With MACE-MPA-0 (machine-learned potential), we obtain for tetragonal YScSe (space group P4/nmm) (+1.6% (001) biaxial strain) a mean atomic volume of 23 Å³/atom. With HSEsol, we obtain for hexagonal ordered Ta₃Ga₀.₅Al₀.₅ (space group P6̄m2) a calculated electronic band gap of 0.0 eV. With PBEsol, we obtain for monoclinic Ge₃Si₂C (space group Cm) (+1% (001) biaxial strain) a mean atomic volume of 18 Å³/atom. Calculations on tetragonal ordered Ba₀.₅Sr₀.₅Cl₂ (space group P4/mmm) with LDA yield a stiffness matrix element C33 of 78.91 GPa, a stiffness matrix element C44 of 12.33 GPa, a Poisson's ratio (Hill) of 0.350, a polycrystalline longitudinal sound velocity of 4.351 km s⁻¹, a transverse sound velocity v_t of the polycrystalline aggregate of 2.090 km s⁻¹ and a Debye temperature Θ_D from the average sound velocity of 230.9 K. With BEEF-vdW, we obtain for tetragonal Au₅NiAs (space group P4/mmm) an E_f of 0.2 eV per atom. Calculations on tetragonal CaCuFeGe₂ (space group I4̄m2) (+2.4% biaxial strain parallel to (001), zero out-of-plane strain) with PBEsol (remark: not the ground state) yield an average DOS within approximately ±0.2 eV of the Fermi level of 0.672 states/eV per atom, a spin polarisation in the vicinity of the Fermi level of -32.79 %, a maximum local spin moment of 2.117 Bohr magnetons, an elastic strain energy of 10.05 meV per atom and a mean in-plane normal stress in the tension-positive convention of 3.987 GPa. With DD-r2SCANH, we obtain for triclinic C₁₀H₆Cl₂N₂S₂ (space group P1̄) (under an applied pressure of 3 GPa) a calculated electronic band gap of 3.9 eV. With SevenNet-0 (machine-learned potential), we obtain for CaPb2S3 (space group P-3m1) a softest optical mode frequency at q = 0 (negative if unstable) of 36.14 cm-1. With HSE06, we obtain for orthorhombic ordered CaGa₃Si₀.₅Ge₀.₅ (space group Amm2) (remark: doubtful: it includes the strain energy of another functional's geometry) an E_f of -0.3 eV per atom. Calculations on tetragonal BaMgZn₅P₂ (space group P4/mmm) with MACE-MPA-0 (machine-learned potential) yield a stiffness matrix element C44 of 15.51 GPa, a Poisson's ratio (Hill) of 0.317, a polycrystalline longitudinal sound velocity of 3.934 km s⁻¹, a transverse sound velocity v_t of the polycrystalline aggregate of 2.038 km s⁻¹ and a Debye temperature Θ_D from the average sound velocity of 253.2 K. Calculations on a free-standing 2D crystal of ordered GeSe₀.₅Te₀.₅ (strained +1.5% along both in-plane axes) with HSE06 yield an electron affinity (EA) of 3.4 eV. With PET-OMat-S (machine-learned potential), we obtain for NbFe2 (space group Fd-3m) a mean atomic volume of 13 Å³/atom. Calculations on hexagonal Ru₆Ge₂Si (space group P6̄2m) with AM05 (remark: doubtful: it includes the strain energy of another functional's geometry) yield an E_f of -0.1 eV per atom. With r2SCAN, we obtain for orthorhombic NiSi (space group Pmmn) a length of lattice vector a of 2.969 angstrom, a unit-cell parameter b of 3.265 angstrom, a length of lattice vector c of 4.668 angstrom, a volumetric mass density of 6.367 g cm⁻³, an average nearest-neighbor distance of 2.333 angstrom and a minimum first-shell distance around Si of 2.333 angstrom. As measured, it has a = 3.027 Å (powder XRD, on the paper's own axes). As measured, NiSi (Pnma) has a density of 5.927 g/cm³ (X-ray). Calculations on rhombohedral PbZn₄SSe₄ (space group R3m) with MACE-MPA-0 (machine-learned potential) yield an E_f of -0.4 eV per atom. Calculations on zinc-blende MgSe (space group F4̄3m) (+3% (001) biaxial strain) with PBEsol yield a calculated electronic band gap of 2.3 eV. In the lab, unstrained MgSe (zinc blende, F-43m) shows a band gap of 4.05 eV (300 K). Calculations on orthorhombic SrZnSi (space group Pnma) with LDA (remark: doubtful: it includes the strain energy of another functional's geometry) yield an E_f of -0.4 eV per atom. Calculations on tetragonal La₂Rh₄CuBi₃ (space group P4̄m2) with MACE-MPA-0 (machine-learned potential) (remark: doubtful: it relaxed to a cell whose proportions differ from the given one's by over 8%) yield a stiffness matrix element C44 of 20.05 GPa, a Poisson's ratio (Hill) of 0.407, a polycrystalline longitudinal sound velocity of 3.375 km s⁻¹, a transverse sound velocity v_t of the polycrystalline aggregate of 1.337 km s⁻¹ and a Debye temperature Θ_D from the average sound velocity of 160.5 K. Calculations on Mo2CrTaN4 (space group P-3m1) with HSE12s yield a calculated electronic band gap of 0.0 eV. With PET-OMat-S (machine-learned potential), we obtain for Mg2C (space group Fm-3m) (-1% uniaxial strain along [111]) a mean atomic volume of 14 Å³/atom. With SOGGA11, we obtain for hexagonal TaIr₃Al₂ (space group P6₃/mmc) an average DOS within approximately ±0.4 eV of the Fermi level of 0.417 states/eV per atom. Calculations on tetragonal Na₂TlPO₄ (space group I4̄2m) with r2SCAN yield an E_f of -2.2 eV per atom. With HSE06, we obtain for cubic NbRuFeIn (space group F4̄3m) (-1.5% (001) biaxial strain) a mean atomic volume of 15 Å³/atom. Calculations on monoclinic KTlGe₂H₆ (space group Pm) with PBEsol yield a reciprocal of the direction-averaged inverse hole effective mass of 0.985 mₑ, a G_Hill of 5.95 GPa, a VRH Young's modulus of 15.47 GPa, a Poisson's ratio (Hill) of 0.300 and a polycrystalline longitudinal sound velocity of 2.246 km s⁻¹.